α-BeI2 (Ibam): calculated and measured properties

Density. Experiment gives 4.325 g/cm³ (orthorhombic, 298 K). Calculations give 4.361 g/cm³ with PBE+D3(BJ), 4.28 g/cm³ with r2SCAN+rVV10 and 4.22 g/cm³ with r2SCAN+D3(BJ).

Volume. Measurements give 34.29 Å³/atom (diffraction). Calculations give 33.23 Å³/atom with PBE+D3(BJ), 34.47 Å³/atom with r2SCAN+D3(BJ), 32.15 Å³/atom with MACE-MPA-0+D3(BJ) (machine-learned potential), 31.41 Å³/atom with DFT (LDA), 33.75 Å³/atom with PET-MAD-S 1.6+D3(BJ) (machine-learned potential), 33.57 Å³/atom with rev-vdW-DF2, 33.96 Å³/atom with r2SCAN+rVV10, 35.14 Å³/atom with r2SCAN+D4, 29.95 Å³/atom with PET-OMAD-S+D3(BJ) (machine-learned potential) and 31.14 Å³/atom with SevenNet-l3i5+D3(BJ) (machine-learned potential).